DFT results

formula & symmetry & case & functional & remark & result & lab value \\
\hline
Na$_{2}$ZnBr$_{4}$ & Pnma & biaxially strained by -2.25% in the (001) plane & optB86b-vdW & - & theoretical band gap 3.72 eV & - \\
LaCoPtSi$_{2}$ & I-4m2 & at the lattice parameters of LaCoCuSi$_{2}$ & PBE & - & density of states within about 0.2 eV of the Fermi level 0.533 states/eV per atom; spin polarisation near the Fermi level 9.31 %; largest spin moment on one atom 0.867 μB & - \\
wurtzite AlSb & - & biaxially strained by -2.25% in the (10-10) plane & WC & - & energy relative to the unstrained cell 10.79 meV/atom; mean in-plane stress, positive in tension -2.566 GPa & - \\
InNO$_{4}$ & P3$_{2}$21 & - & PBE & doubtful & hole mass (harmonic mean over directions) 7.569 m_e & - \\
Cs$_{4}$SnGeBr$_{12}$ & R-3m & - & SevenNet-0 (machine-learned potential) & - & shear modulus (Hill average) 2.63 GPa; Young's modulus (Hill average) 7.08 GPa; elastic constant C11 11.50 GPa; elastic constant C12 5.93 GPa; elastic constant C13 5.46 GPa; elastic constant C33 11.80 GPa & - \\
AuCuSn$_{2}$ & P-3m1 & - & MACE-MPA-0 (machine-learned potential) & - & shear modulus (Hill average) 17.83 GPa; Young's modulus (Hill average) 49.29 GPa; elastic constant C11 89.29 GPa; elastic constant C12 66.41 GPa; elastic constant C13 52.04 GPa; elastic constant C33 108.7 GPa & - \\
PbAl2ZrO6 & R32 & on the lattice of BaAl2ZrO6 & r2SCAN & - & electron effective mass 1.38 electron masses & - \\
zinc-blende CdSe & F-43m & - & MS2 & - & volume 28.5 Å³ per atom & CdSe (P63mc): volume = 28.05 Å³/atom (diffraction) \\
Ge$_{2}$SSe$_{3}$ & C2 & (001)-plane biaxial strain: +2.4%, cell clamped out of plane & r2SCAN & - & energy relative to the unstrained cell 4.659 meV/atom; mean in-plane stress, positive in tension 1.207 GPa & - \\
GeSSe & Pc & - & PBE+D3(BJ) & doubtful: it includes the strain energy of another functional's geometry & energy relative to the I212121 order 0.692 meV/atom & - \\
ordered Cs$_{1.5}$Rb$_{0.5}$LiInCl$_6$ & R3m & - & r2SCAN & - & lattice constant a 7.299 Å; lattice constant c 36.19 Å; density 3.440 g/cm³; mean distance to the nearest neighbour 2.755 Å & - \\
La$_{2}$O$_{2}$Te & I4/mmm & - & PBEsol & - & lowest optical phonon at the zone centre (negative if imaginary) 76.32 cm⁻¹ & - \\
Mg$_{5}$Zn$_{2}$O$_{7}$ & R-3m & - & rigid-ion Morse (force field) & - & bulk modulus 174 GPa & - \\
AlBN$_{2}$ & Cm & - & PBEsol & - & volume 8.6 Å³ per atom & - \\
NaNbO$_{3}$ & R3m & biaxially strained by +3.6% in the (11-20) plane & PBE & - & lattice constant c 7.223 Å; density 4.068 g/cm³; mean distance to the nearest neighbour 2.003 Å; shortest distance from Na to its first shell of neighbours 2.502 Å; longest distance from Na to its first shell of neighbours 2.584 Å; strain normal to the (11-20) plane -2.429 % & unstrained NaNbO3 (orthorhombic, Pbcm): density = 4.55 g/cm³ \\
K$_{5}$AgS$_{3}$ & P-62m & biaxially strained by +1% in the (0001) plane & PBE & - & electron effective mass 0.31 electron masses & - \\